Computed values

Formula & Space group & System & expt. & Method & Remark & Result \\
\hline
Cr3Co & Pm-3n, No. 223 & - & - & PBEsol+DMFT & - & largest lasting moment of a d shell in the paramagnet 0.357 μB; largest instantaneous moment of a d shell 1.992 μB; mass enhancement of the quasiparticles 1.469 \\
MgPtGa & I4mm & - & - & DFT-HSE06 & doubtful: it includes the strain energy of another functional's geometry & energy of formation -0.73 eV/atom \\
BaFe2Ga5 & Immm & - & - & DFT-r2SCAN & - & volume 19.2 Å³/atom \\
VS2H & R3m & +1% uniaxial strain along [1-100] & - & DFT (LDA) & doubtful & mean electron mass 0.94 m_e \\
TiRh7 & Fm-3m, No. 225 & +2% biaxial strain in (110), no Poisson relaxation & - & DFT-HSE06 & doubtful: the k-mesh, or the interpolation on it, may be too coarse & density of states within about 0.2 eV of the Fermi level 0.847 states/eV per atom \\
TaTiIr10 & Pmmm, No. 47 & - & - & DFT (LDA) & - & density of states within about 0.4 eV of the Fermi level 0.772 states/eV per atom \\
Al2Te3 & C2/c, No. 15 & - & Al2Te3 (hexagonal): density 4.5 g/cm³ (298 K) & DFT-r2SCAN & - & density 5.205 g/cm³; mean distance to the nearest neighbour 2.725 Å; lattice constant a 7.006 Å; lattice constant b 12.25 Å; lattice constant c 6.852 Å; β of the conventional cell 108.6 ° \\
TlAuSe & P4/nmm, No. 129 & - & - & r2SCAN+rVV10 & - & calculated band gap 0.00 eV \\
Ga6AlAsSb6 & R3m, No. 160 & biaxial ε∥ = -1%, (0001) plane & - & DFT-r2SCAN & - & strain normal to the (0001) plane 0.467 % \\
AuZnAs & F-43m, No. 216 & - & - & r2SCAN+D4 & - & density of states within about 0.4 eV of the Fermi level 0.276 states/eV per atom \\
Ge5SSe2Te2 & R-3m, No. 166 & at a pressure of 2 GPa & - & DFT-r2SCAN & - & volume 22.6 Å³/atom \\
Y2Pt3Pd3 & Pmmm, No. 47 & - & - & WC & doubtful: it includes the strain energy of another functional's geometry & energy of formation -0.94 eV/atom \\
CdZnSe2 & P3m1, No. 156 & - & - & DFT-PBEsol & - & mean electron mass 0.07 m_e \\
LiAgGa2Se4 & I-4, No. 82 & - & - & HISS & - & bulk modulus 49 GPa \\
V6PdPt & Pm-3, No. 200 & - & - & AM05 & - & calculated band gap 0.00 eV \\
FeCoNi3 & R3m & - & - & BEEF-vdW & - & net moment 1.22 μB/atom \\
RhCoNi2Al4 & Amm2 & - & - & PET-OMat-S (machine-learned potential) & - & shear modulus (Hill average) 71.36 GPa; Young's modulus (Hill average) 187.3 GPa; Poisson's ratio (Hill average) 0.312; longitudinal speed of sound in a polycrystal 6.341 km/s; transverse speed of sound in a polycrystal 3.313 km/s; elastic Debye temperature 477.2 K \\
Sr4Te3 & R-3m, No. 166 & uniaxial [1-100] strain of -2.4% & - & DFT (LDA) & doubtful: this method may have relaxed the cell to another structure than the given one & energy relative to the unstrained cell -2.911 meV/atom; uniaxial stress, positive in tension -0.418 GPa \\
C4HN5 & P2_1/c, No. 14 & uniaxial [100] strain of +1.5% & - & HSE06+D3(BJ) & - & calculated smallest direct gap 5.204 eV \\
Ti5Nb4Ir & P4/mmm & - & - & PET-OMAD-S (machine-learned potential) & - & energy of formation -0.16 eV/atom \\
MgSiO3 post-perovskite & Cmcm, No. 63 & - & MgSiO3 (Pbca): volume 10.42 Å³/atom (diffraction) & PET-OMAD-S (machine-learned potential) & - & volume 8.2 Å³/atom \\
K2AlGaSe4 & P1, No. 1 & - & - & PET-OMAD-S (machine-learned potential) & - & shear modulus (Hill average) 8.82 GPa; Young's modulus (Hill average) 22.42 GPa; highest zone-centre vibration of the computed cell 406.1 cm⁻¹; energy relative to the C2 order with 100% unlike pairs -0.124 meV/atom; Poisson's ratio (Hill average) 0.272; longitudinal speed of sound in a polycrystal 2.834 km/s \\
Y2Co2CAl2 & C2/m, No. 12 & - & - & PET-OMat-S (machine-learned potential) & - & bulk modulus 96 GPa \\
Pd6Au5In & P2/m, No. 10 & in the unit cell of Pd6Au5Ag & - & DFT-PBEsol & - & density of states within about 0.4 eV of the Fermi level 0.579 states/eV per atom; shear modulus (Hill average) 44.94 GPa; Young's modulus (Hill average) 125.2 GPa; Poisson's ratio (Hill average) 0.393; longitudinal speed of sound in a polycrystal 4.082 km/s; transverse speed of sound in a polycrystal 1.711 km/s \\